Benchmark for C5H8FNO2 (P212121)

Volume. Measurements give 8.17 Å³/atom (100 K, diffraction). Calculations give 7.9 Å³/atom with r²SCAN+rVV10.